DD-r2SCANH with spin-orbit coupling gives CdZnSi2As4 [I-4] an excess of the least direct gap over the band gap by DD-r2SCANH of 0.00 eV. HSE06 predicts that ZB gallium arsenide has a theoretical least direct gap of 1.44 eV and a theoretical band gap with spin-orbit coupling of 1.32 eV. As measured, it has a band gap of 1.43 eV (zincblende) and a band gap of 1.35 eV (direct). HSEsol predicts that Ba₈CoNb₇O₂₈ [Cm, no. 8] has a theoretical band gap of 2.33 eV. HSE06 gives K2ZnS2 [Ibam] a theoretical band gap of 3.91 eV. When it is measured, the band gap is 3.9 eV (powder, diffuse reflectance). r²SCAN gives the (001) surface of Pt₃₁HfS₃₂ [Imm2, no. 44] a surface energy of 1.06 J/m2. r²SCAN gives Ni₈Sn [I4/mmm, no. 139] a bulk modulus of 197 GPa. a hydrogen-like model (on r2SCAN's band mass) gives a substitutional Al impurity at the Zn site (AlZn) in wurtzite zinc oxide (remark: a hydrogen-like estimate) a defect's donor level by HSE06, below the conduction-band bottom of 0.03 eV and a defect's deepest level by HSE06, from the nearer band edge of 0.03 eV. G0W0 from r2SCAN gives C₂H₆N₄S₂ (2,5-dithiobiurea) [C2/c, no. 15] a theoretical excess of the least direct gap over the band gap by G0W0, before the exciton of 0.15 eV.